GGA-PBE predicts that the alpha-moly disilicide(001) surface (film 15.6 angstroms in thickness) (remark: doubtful: it includes the strain energy of another functional's geometry) has a surface energy of 2.34 J/m2.

GGA-PBEsol predicts that the (001) face of monoclinic RuCo$_6$ intermetallic (C2/m, no. 12) (film 11.0 angstroms in thickness) has a theoretical band gap of 0.00 eV.

GGA-PBE predicts that tetragonal Na$_6$SbPS$_8$ (P$\bar{4}$, no. 81) has a formation energy of -0.82 eV/atom.

GGA-PBEsol gives a neutral S vacancy in 2H-TaS2 (P63/mmc) (24-atom cell) (remark: doubtful) a density of states within about 0.4 eV of the Fermi level of 0.488 states/eV per atom.

r²SCAN predicts that a neutral Nb vacancy in WC-type NbN (P-6m2) (36-atom cell, Nb-rich) has a formation energy of 3.77 eV.

When TiAl (P4/mmm) is measured, the formation enthalpy is -72.7 kJ/mol. GGA-PBE gives gamma-TiAl (P4/mmm) a formation energy of -0.41 eV/atom.

r²SCAN predicts that Si2Ge3C7 (Cm) has a density of 4.280 g/cm³, a mean distance to the nearest neighbour of 1.732 Å, a lattice constant a of 13.15 Å, a lattice constant b of 2.833 Å, a lattice constant c of 7.599 Å and a β of the conventional cell of 101.1 °.

GGA-PBEsol gives rhombohedral elemental antimony a density of states within about 0.4 eV of the Fermi level of 0.222 states/eV per atom.

PBEsol+D3 predicts that the (11$\bar{2}$0) face of trigonal AuCuSn$_2$ intermetallic (P$\bar{3}$m1, no. 164) (film 8.5 angstroms in thickness) (remark: doubtful: it includes the strain energy of another functional's geometry) has a surface energy of 1.33 J/m2.

GGA-PBEsol predicts that the (11-20) surface of CuInO2 (R3m) (3.4 Å film) has a mean distance to the nearest neighbour of 1.934 Å, a distance between the film's outermost nuclei of 2.138 Å and a shortest distance between two atoms of 1.846 Å.

r²SCAN gives Sb$_\text{Si}$ (site 1 of 4) in monoclinic titanium platinum palladium silicide (TiPt$_2$PdSi$_4$) (Pm, no. 6) (12.5% Sb-doped) a density of states within about 0.4 eV of the Fermi level of 0.494 states/eV per atom.

GGA-PBEsol predicts that Zr$_\text{Sn}$ (site 2 of 3) in orthorhombic hafnium tin oxide (HfSn$_3$O$_8$) (Pmmm, no. 47) (1 in every 6 substituted) has a theoretical widest gap near the Fermi level of 1.772 eV and a theoretical gap between filled and empty levels of 1.772 eV.

GGA-PBE gives the (001) face of orthorhombic niobium nitride (Nb$_3$N$_5$) (Cmcm, no. 63) (film 10.3 angstroms in thickness) a surface energy of 1.32 J/m2.

MS2 gives tetragonal thallium indium telluride (I4/mcm, no. 140) a formation energy of -0.34 eV/atom.

GGA-PBEsol predicts that monoclinic Ga$_2$In$_3$AlP$_2$Sb$_4$ (C2, no. 5) has a shear modulus (Hill average) of 27.98 GPa, a Young's modulus (Hill average) of 71.56 GPa, a highest zone-centre vibration of the computed cell of 365.6 cm⁻¹, an energy of mixing from In2GaPSb2 and Al2GaPSb2 in the I-4m2 structure of 0.339 meV/atom, a Poisson's ratio (Hill average) of 0.279 and a Vickers hardness (empirical estimate) of 4.224 GPa.

Experimentally, GeBi2Te4 (R-3m) has a formation enthalpy of -149.8 kJ/mol (powder, 298 K, EMF of concentration cells). rVV10 gives GeBi2Te4 (R3m) a formation energy of -0.18 eV/atom.

GGA-PBEsol gives the (010) surface of CoNiSi2 (Pmc21) (11.5 Å film) a work function of 4.26 eV.

GGA-PBE gives neutral Co$_\text{Ni}$ in rhombohedral Ru$_2$CoNiAl$_4$ intermetallic (R$\bar{3}$m, no. 166) (cell size N$_{atoms}$ = 32) a density of states within about 0.4 eV of the Fermi level of 0.289 states/eV per atom.

r²SCAN predicts that Ba2SrCaZr4O12 (I4/mmm) has a density of 5.496 g/cm³, a mean distance to the nearest neighbour of 2.245 Å, a lattice constant a of 5.897 Å, a lattice constant c of 16.67 Å, a mean distance from Sr to its 12 nearest neighbours of 2.919 Å and a mean distance from Ca to its 12 nearest neighbours of 2.911 Å.

MACE-MPA-0 (machine-learned potential) gives a substitutional vanadium impurity at the Pb site in trigonal PbTiS$_2$Se$_2$ (P3m1, no. 156) (1 in every 4 substituted) (remark: doubtful: it includes the strain energy of another functional's geometry) a substitution energy of -2.89 eV.

GGA-PBEsol predicts that the rhombohedral VLiOS(11$\bar{2}$0) surface (R3m, no. 160) (film 4.4 angstroms in thickness) (remark: doubtful: the cells may differ in a second way, such as a distortion that only some of them made, so their differences needn't come from the stated change) has a mean distance to the nearest neighbour of 1.964 Å, a distance between the film's outermost nuclei of 3.975 Å and a shortest distance between two atoms of 1.828 Å.

Experimentally, In0.8Ga0.2As (alloy, zinc blende, F-43m) has a band gap of 0.51 eV (film, 300 K, photoluminescence). HSE predicts that monoclinic indium gallium arsenide (In$_4$GaAs$_5$) (Cm, no. 8) has a theoretical band gap of 0.34 eV.

GGA-PBEsol gives orthorhombic copper dialuminide (Cmmm, no. 65) a density of states within about 0.2 eV of the Fermi level of 0.345 states/eV per atom.

Experiment gives PtIn2 (Fm-3m) a = 6.366 Å (cubic) and a density of 10.94 g/cm³ (damiaoite). GGA-PBE gives cubic PtIn$_2$ intermetallic (Fm$\bar{3}$m, no. 225) a lattice constant a of 6.460 Å, a density of 10.46 g/cm³, a mean distance to the nearest neighbour of 2.797 Å and a shortest distance between two atoms of 2.797 Å.

LAK gives the monoclinic Al$_6$P$_3$As$_2$Sb(100) surface (C2, no. 5) (film 18.0 angstroms in thickness) (remark: doubtful: it includes the strain energy of another functional's geometry) a surface energy of 0.94 J/m2.

GFN1-xTB (tight binding) predicts that Sb substituting for Ge in GeSi4C (P3m1) (1 in 4) has a density of states within about 0.4 eV of the Fermi level of 0.205 states/eV per atom.

GGA-PBE predicts that the (110) face of tetragonal hafnium titanium niobium nitride (HfTiNbN$_3$) (I4mm, no. 107) (film 4.4 angstroms in thickness) has a work function of 2.74 eV.

r²SCAN gives a sheet of MoWP2Br2 (remark: doubtful) an ionization potential of 3.43 eV.

PET-MAD-S 1.6 (machine-learned potential) gives Cl$_\text{B}$ (next to 4 Hf and 2 Ta) in tetragonal hafnium tantalum boride (HfTaB$_2$) (P4/mmm, no. 123) (1 in every 16 substituted) a substitution energy of -1.04 eV.

GGA-PBE predicts that the rhombohedral SnPbSSe(11$\bar{2}$0) surface (R3m, no. 160) (film 6.4 angstroms in thickness) has an electron affinity of 3.91 eV.

PET-MAD-S 1.6 (machine-learned potential) predicts that P$_\text{Si}$ (next to 1 Ge and 3 Si) in monoclinic Ge$_2$Si$_3$ (Cm, no. 8) (1 in every 18 substituted) has a substitution energy of 0.15 eV.

HSE predicts that Si$_\text{N}$ in orthorhombic LiH$_2$N (Fddd, no. 70) (25% Si-doped) has a theoretical gap between filled and empty levels of 1.560 eV, a net spin moment of the cell of 1 μB and a largest spin moment on one atom of 0.057 μB.